Benchmark for C2H16N2Na4O16P4Zn (P-1)

Volume: experiment: 9.41 Å³/atom (diffraction) | calculated: r2SCAN+rVV10 9.1 Å³/atom